Simulation summary

Within HSEsol, SbI3Cl6 (Pmmn) is found to have a volume of 49.1 Å³ per atom. CuFeO(PO4) (C2/c) was studied in r2SCAN, where its volume equals 11.0 Å³ per atom. When CuFeO(PO4) (Pnma) is measured, the volume is 10.77 Å³/atom (diffraction).